First-principles data

Zn4CdMgO6 (space group P2/m, no. 10) (+1.6% (001) biaxial strain, out-of-plane dimension fixed) was studied in HSE06@PBE, where its theoretical direct band gap equals 2.536 eV.
Within BLYP, cubic lanthanum oxyfluoride (space group F-43m, no. 216) is found to have a theoretical direct band gap of 4.696 eV.
Within r²SCAN, Al2GaLuO6 (space group C2/m, no. 12) is found to have a theoretical direct band gap of 4.016 eV.
Within PBE0, Na2Rb3Br5 (space group I4/mmm, no. 139) (fixed K3Na2Br5 cell) is found to have a theoretical direct band gap of 5.922 eV.
HgCsAs3O6 (space group R3, no. 146) (+1% equibiaxial strain in (0001)) was studied in GGA-PBEsol, where its theoretical direct band gap equals 1.752 eV.
β-gallium selenide was studied in rev-vdW-DF2, where its theoretical direct band gap equals 0.708 eV. In experiments on it, the smallest direct gap is 1.97 eV (powder, diffuse reflectance).
Within revPBE+D3(BJ), Cs2FCl (space group R-3m, no. 166) is found to have a theoretical direct band gap of 5.229 eV.
Cu2Ba4O3Se3 (space group Cm, no. 8) was studied in HSEsol, where its theoretical direct band gap equals 0.930 eV.
Within r2SCANh, AgCuB2H8 (space group P3m1, no. 156) (fixed NaAgB2H8 cell) is found to have a theoretical direct band gap of 3.372 eV.
Within DFT-LDA, CsS2O6 (space group R-3m, no. 166) is found to have a theoretical direct band gap of 0.814 eV.
Zn3CdS2Te2 (space group Cmm2, no. 35) (+1% equibiaxial strain in (010)) was studied in HSE06@PBE, where its theoretical direct band gap equals 1.520 eV.
WSeTe (space group P-3m1, no. 164) (+2% equibiaxial strain in (0001)) was studied in HSE06@PBE, where its theoretical direct band gap equals 1.468 eV.